First-principles data

With GGA-PBEsol, we obtain for Ni$_5$Pt$_4$Fe$_3$ (Pmmm, #47) (+2.4% uniaxial deformation along [001]) a magnetic moment of 1.13 Bohr magnetons per atom.
Calculations on S2Se2VW (P3m1) with PBE+D3(BJ) yield a magnetic moment of 0.13 Bohr magnetons per atom.
With PBE+U, we obtain for Ti$_2$NiO$_5$ (Cmcm, #63) a magnetic moment of 0.00 Bohr magnetons per atom.
With GGA-PBE, we obtain for Ni$_4$CaO$_8$ (R$\bar{3}$m, #166) (-2.4% equibiaxial strain in (0001)) a magnetic moment of 0.14 Bohr magnetons per atom.
With WC, we obtain for NiAgPt2 (R-3m) a magnetic moment of 0.26 Bohr magnetons per atom.
With SCAN, we obtain for CoFeB$_2$ (I$\bar{4}$m2, #119) a magnetic moment of 0.46 Bohr magnetons per atom.
With rSCAN, we obtain for iron(III) antimonate (Cmmm, #65) (+2.4% strain along the [010] axis, no transverse cell relaxation) a magnetic moment of 0.00 Bohr magnetons per atom.
Calculations on Cu$_3$Fe$_3$Se$_4$ (Cm, #8) with GGA-PBE yield a magnetic moment of 0.63 Bohr magnetons per atom.
Calculations on Tb2BiO2 (I4/mmm) with r2SCAN meta-GGA yield a magnetic moment of 2.38 Bohr magnetons per atom.
Calculations on FeHfNb2O8 (P2) with r2SCAN meta-GGA yield a magnetic moment of 0.33 Bohr magnetons per atom.
Calculations on LiCNi$_3$ (Pm$\bar{3}$m, #221) with AM05 yield a magnetic moment of 0.00 Bohr magnetons per atom.
With WC, we obtain for Al$_2$AgCo (P4/mmm, #123) (-1% equibiaxial strain in (001)) a magnetic moment of 0.12 Bohr magnetons per atom.
With GGA-PBE, we obtain for FeNi (C2/m, #12) (+0.8% uniaxial deformation along [001]) a magnetic moment of 1.63 Bohr magnetons per atom. Experiment gives unstrained Fe0.5Ni0.5 (alloy, Fm-3m) a saturation moment per atom of 1.56 μB (single crystal, 300 K, disordered, volume magnetization).
Calculations on Co$_2$PdFe (I4/mmm, #139) (+2.4% equibiaxial strain in (001)) with GGA-PBEsol yield a magnetic moment of 1.64 Bohr magnetons per atom.
Calculations on NbRuBa$_2$O$_6$ (P4/mmm, #123) (+1% uniaxial deformation along [110]) with GGA-PBEsol yield a magnetic moment of 0.10 Bohr magnetons per atom.
Calculations on a 2D form of Nb$_2$VTaS$_8$ with GGA-PBE yield a magnetic moment of 0.13 Bohr magnetons per atom.
With DFT-LDA, we obtain for HfZrMn4 (P63mc) (spins ferromagnetic) (remark: doubtful) a magnetic moment of 0.00 Bohr magnetons per atom.
With r2SCAN meta-GGA, we obtain for ordered In$_{0.5}$Al$_{0.5}$MnSn (P4mm, #99) (in the ferromagnetic phase) a magnetic moment of 1.07 Bohr magnetons per atom.
Calculations on rhombohedral lanthanum orthoferrite (R$\bar{3}$c, #167) with MS2 yield a magnetic moment of 0.00 Bohr magnetons per atom. As measured, LaFeO3 (orthorhombic perovskite, Pnma) has a saturation moment per atom of 0.0088 μB (single crystal, in a saturating field, weak ferromagnetic moment of canted antiferromagnet).
Calculations on FeCo (Amm2, #38) (-1.5% uniaxial deformation along [001]) with GGA-PBEsol yield a magnetic moment of 2.18 Bohr magnetons per atom. In the lab, unstrained FeCo (Pm-3m) shows a saturation moment per atom of 2.5 μB (0 K).
Calculations on FePtNi6 (Fm-3m) with GGA-PBE yield a magnetic moment of 0.87 Bohr magnetons per atom.
With GGA-PBE, we obtain for Zr2Ni3Si4 (Cmce) a magnetic moment of 0.00 Bohr magnetons per atom.
Calculations on L12 FeNi$_3$ (+3% equibiaxial strain in (001)) with DFT-LDA yield a magnetic moment of 1.15 Bohr magnetons per atom. Experiment gives unstrained FeNi3 (Pm-3m) a saturation moment per atom of 1.183 μB (magnetic induction).
With GGA-PBEsol, we obtain for VSe (P63/mmc) (remark: not the ground state) a magnetic moment of 1.01 Bohr magnetons per atom.